Calculations on alpha-molybdenum(VI) oxide with HSEsol (remark: the highest polar mode's) yield a νTO(Γ) of 1111 cm⁻¹. With HSE06, we obtain for GaBr₃ (gallium(III) bromide) (P2₁/c) a lattice constant a of 9.505 angstrom, a cell parameter along the b axis of 6.401 angstrom, a lattice parameter c of 11.868 angstrom and a β of 108.34 degrees. Calculations on AlV₄S₈ (F4̄3m) with PBE yield an average volume per atom of 17.5 Å3/atom. Calculations on NiCr₂O₄ (nickel chromite) (Fd3̄m) with MS2 yield a compression modulus of 185 GPa. Experiment gives NiCr2O4 (I41/amd) a bulk modulus of 183 GPa (powder, 300 K, synchrotron XRD in helium-loaded diamond-anvil cell).